Simulation summary

Sr3Cu2Se4 (#2), spin-restricted | r2SCAN | cell volume per atom: 26.8 Å3/atom
Mn2AlC (#166) | PBEsol | ΔH_f: -0.17 eV atom⁻¹
ZnSn2SiO5 (#14) | r2SCAN+rVV10 | net magnetization: 0.00 μ_B/atom
ZrNH (#189) | r2SCAN | cell volume per atom: 9.1 Å3/atom
L21 Fe2TiSi | r2SCAN | cell volume per atom: 11.2 Å3/atom
zinc-blende InAs (F-43m) | r2SCAN | cell volume per atom: 28.5 Å3/atom; vs experiment: volume 27.79 Å³/atom (diffraction)
AgCuFe2Te4(112) surface (#82) | r2SCAN+rVV10 (remark: may be polar) | surface energy γ: 0.41 J m-2
MnAuNbS4 (#10) | r2SCAN+rVV10 | net magnetization: 0.71 μ_B/atom
Ni7O8 (#225) | r2SCAN+U | elastic shear modulus: 99 GPa | elastic modulus (E): 252 GPa
Ni3Cu (P63/mmc) | r2SCAN | ΔH_f: 0.07 eV atom⁻¹
Pt2FeAl (#139) | r2SCAN | calculated density: 13.95 g/cm3 | decomposition energy (negative if stable): 38 meV per atom | cohesive energy: 5.58 eV atom⁻¹ | total density of states (TDOS) at E_F: 0.31 per eV per atom
magnesium selenide (#129), spin-restricted | r2SCAN | calculated density: 3.45 g/cm3 | cohesive energy: 3.44 eV atom⁻¹; vs experiment: MgSe (phase not stated): cohesive energy 662 kJ/mol (heats of formation); MgSe (rock salt, Fm-3m): density 4.2 g/cm³
Ba2GeO3 (P21/c) | r2SCAN+rVV10 | net magnetization: 0.00 μ_B/atom
IrAsO5 (#12) | r2SCAN+rVV10 | cell volume per atom: 13.1 Å3/atom
AlTi2O4 (#227) | r2SCAN+U | ΔH_f: -3.07 eV atom⁻¹
quaternary Heusler MnFeCoSi | r2SCAN | elastic shear modulus: 131 GPa | elastic modulus (E): 333 GPa
Ru2O2(SO4) (P21/c) | r2SCAN+U | ΔH_f: -1.13 eV atom⁻¹
LiYVO4 (#62) | r2SCAN+U | ΔH_f: -2.97 eV atom⁻¹
MgGa2GeO6 (Imma) | r2SCAN | ΔH_f: -2.16 eV atom⁻¹
K2Mn7Fe4O20(OH)2 (#8) | r2SCAN+U | bulk elastic modulus: 150 GPa
LiCuO2 (#12) | r2SCAN+U+rVV10 | net magnetization: 0.00 μ_B/atom
LiAl(CO3)2·10H2O (P-1) | r2SCAN+rVV10 | cell volume per atom: 7.5 Å3/atom
AgSbSe(011) surface (#2) | r2SCAN+rVV10 | WF: 4.97 eV
CuHfO3 (#2) | r2SCAN | net magnetization: 0.00 μ_B/atom